1. monoclinic CrBiO4 (space group C2/c): GGA-PBEsol (remark: doubtful: it relaxed to a cell whose proportions differ from the given one's by over 8%; without LO-TO splitting) top optical phonon 777 cm⁻¹
2. orthorhombic Na3HF2 (space group Immm), [001] axis strained uniaxially by -1.6%: GW (G0W0 from r2SCAN) calculated smallest direct gap 9.389 eV
3. cubic Sr3PCl3 (space group Pm-3m): r²SCAN volume 31.3 Å³ per atom
4. Hg4Se3S (space group Amm2), -4.5% uniaxial strain along [010], other dimensions held: GGA-PBEsol calculated band gap 0.00 eV
5. cubic Rb2NaZnF6 (space group Fm-3m), fixed K2NaZnF6 cell: r²SCAN calculated band gap 0.00 eV
6. tetragonal PbGe3Te8 (space group P422): GGA-PBEsol density of states within about 0.4 eV of the Fermi level 0.295 states/eV per atom, highest zone-centre vibration of the computed cell 155.2 cm⁻¹
7. 3R-tungsten disulfide, [1-100] axis strained uniaxially by +1.2%: r2SCAN+D3(BJ) (remark: without LO-TO splitting) top optical phonon 436 cm⁻¹ [measured: unstrained WS2 (P63/mmc): highest zone-centre phonon = 438.3 cm⁻¹ (powder, 300 K, infrared reflectance)]
8. monoclinic Ta5Pt (space group C2/m), +1.5% (100) biaxial strain, out-of-plane dimension fixed: SevenNet-0 (machine-learned potential) lowest optical phonon at the zone centre (negative if imaginary) 42.98 cm⁻¹